Benchmark for NaBrO3 (P213)

Bulk modulus. Calculations give 32.6 GPa with DFT-r2SCAN, 31.4 GPa with rev-vdW-DF2, 28 GPa with vdW-DF-cx, 24.1 GPa with BEEF-vdW, 41.3 GPa with DFT (LDA), 33.1 GPa with r2SCANh, 30.5 GPa with PBE+D3, 34.2 GPa with HSE06+D3, 36.1 GPa with SCAN, 29.1 GPa with DFT-PBEsol, 24.5 GPa with DFT-PBE, 27.3 GPa with PBE0, 39.2 GPa with LAK and 27.2 GPa with DFT-HSE06. In the lab it is 30.8 GPa (298 K, adiabatic) and 30.9 GPa (single crystal, 298 K, from single-crystal elastic constants).

Band gap. Calculations give 6.68 eV with B3LYP, 7.34 eV with PBE0, 4.44 eV with DFT (LDA), 4.35 eV with optB88-vdW, 4.44 eV with DFT-PBEsol, 6.35 eV with DFT-HSE06, 4.53 eV with revPBE, 5.12 eV with SCAN, 8.49 eV with DD-r2SCANH with spin-orbit coupling, 5.19 eV with DFT-r2SCAN, 4.02 eV with vdW-DF2, 5.27 eV with LAK, 4.68 eV with RPBE and 4.51 eV with DFT-PBE. Measurements give 4.85 eV (optical gap, single crystal, fundamental absorption, indirect transitions, optical absorption).

Density. Calculations give 3.14 g/cm³ with DFT-PBE, 3.373 g/cm³ with DFT-PBEsol, 3.47 g/cm³ with r2SCAN+rVV10 and 3.38 g/cm³ with DFT-r2SCAN. In the lab it is 3.34 g/cm³ (290.7 K), 3.339 g/cm³ (cubic, single crystal, 298 K) and 3.319 g/cm³.

Static dielectric constant. Calculations give 6.56 with BLYP, 6.42 with DFT-PBEsol, 5.65 with r2SCANh, 5.83 with HSEsol, 5.88 with PBE0, 5.48 with r2SCAN0, 6.1 with revPBE+D3, 6.41 with DFT-PBE, 5.88 with DFT-HSE06, 6.51 with DFT (LDA), 6.18 with PBE+D3, 6.96 with RPBE, 5.8 with DFT-r2SCAN and 5.99 with B3LYP. In the lab it is 5.7 (298 K, unclamped, at 1 kHz) and 5.96 (NaClO3 structure, single crystal, 298 K).

Volume. Calculations give 15.29 Å³/atom with PBE0, 14.93 Å³/atom with optB86b-vdW, 15.57 Å³/atom with revTPSS, 14.48 Å³/atom with HSE06+D3, 14.98 Å³/atom with MS2, 15.32 Å³/atom with DFT-HSE06, 14.85 Å³/atom with DFT-r2SCAN, 15.93 Å³/atom with DFT-PBE, 15 Å³/atom with rev-vdW-DF2, 17.38 Å³/atom with revPBE, 14.86 Å³/atom with DFT-PBEsol, 14.73 Å³/atom with r2SCANh, 15.69 Å³/atom with vdW-DF2 and 13.68 Å³/atom with DFT (LDA). In the lab it is 15.09 Å³/atom (diffraction).

Shear modulus. Calculations give 11 GPa with revPBE, 22.9 GPa with DFT (LDA), 19.1 GPa with HSEsol, 19.8 GPa with r2SCAN+D4, 17.8 GPa with vdW-DF-cx, 18 GPa with PBE+D3, 17 GPa with PBE0, 10.8 GPa with RPBE, 20.1 GPa with r2SCAN+D3, 18.8 GPa with DFT-r2SCAN, 16.8 GPa with DFT-HSE06, 17.7 GPa with DFT-PBEsol, 15 GPa with DFT-PBE and 20.6 GPa with LAK. Experiment gives 16.69 GPa (cubic, single crystal, 300 K, Hill average of single-crystal constants, adiabatic, ultrasonic pulse) and 16.68 GPa (cubic, single crystal, 298 K, Hill average of single-crystal constants, adiabatic, ultrasonic pulse).

Poisson's ratio. Calculations give 0.252 with vdW-DF3-opt2, 0.256 with optB88-vdW, 0.247 with DFT-PBEsol, 0.256 with r2SCANh, 0.232 with revTPSS, 0.243 with PBE0, 0.255 with r2SCAN0, 0.246 with DFT-PBE, 0.243 with DFT-HSE06, 0.266 with DFT (LDA), 0.256 with vdW-DF2, 0.276 with LAK, 0.253 with PBE+D3 and 0.258 with DFT-r2SCAN. Measurements give 0.263 (cubic, single crystal, 300 K, Hill average of single-crystal constants, adiabatic, ultrasonic pulse) and 0.265 (cubic, single crystal, 298 K, Hill average of single-crystal constants, adiabatic, ultrasonic pulse).

C44. Calculations give 14.6 GPa with revTPSS, 17.8 GPa with HSEsol, 14.3 GPa with DFT-PBE, 17.4 GPa with rVV10, 17.3 GPa with r2SCAN+D4, 16.8 GPa with optB86b-vdW, 16.1 GPa with DFT-HSE06, 20.4 GPa with DFT (LDA), 14.6 GPa with BEEF-vdW, 18 GPa with r2SCAN0, 16.7 GPa with DFT-r2SCAN, 16.2 GPa with MS2, 16.3 GPa with DFT-PBEsol and 16.2 GPa with PBE0. Measurements give 15.23 GPa (single crystal, 298 K), 15.06 GPa (single crystal), 15.08 GPa (single crystal) and 15.1 GPa (298 K, ultrasonic pulse superposition).

Lattice constant a. Calculations give 6.609 Å with r2SCAN+rVV10, 6.673 Å with DFT-PBEsol, 6.492 Å with DFT (LDA), 6.795 Å with vdW-DF2, 6.684 Å with optB86b-vdW, 6.66 Å with DFT-r2SCAN, 6.742 Å with DFT-HSE06, 6.691 Å with MS2, 6.903 Å with BLYP, 6.83 Å with DFT-PBE, 6.789 Å with AM05, 6.654 Å with r2SCANh, 6.631 Å with HSEsol and 6.737 Å with PBE0. Experiment gives 6.72 Å (G0_1 (NaClO3 type), diffraction) and 6.707 Å (single crystal, 298.2 K, X-ray diffraction).

C12. Calculations give 19.3 GPa with r2SCAN+D3, 13.8 GPa with DFT-PBE, 15.2 GPa with PBE0, 15.1 GPa with DFT-HSE06, 17.7 GPa with DFT-r2SCAN, 16.5 GPa with optB86b-vdW, 17.3 GPa with vdW-DF3-opt2, 16.9 GPa with MS2, 18 GPa with optB88-vdW, 17.6 GPa with vdW-DF2, 19.4 GPa with SCAN, 15.7 GPa with DFT-PBEsol, 12.2 GPa with revTPSS and 23.2 GPa with DFT (LDA). Experiment gives 17 GPa (single crystal, 298 K, ultrasonic), 19.1 GPa (cubic, single crystal, 298 K), 19.8 GPa (77 K, ultrasonic pulse superposition) and 17.1 GPa (at 298 K, by ultrasonic pulse superposition).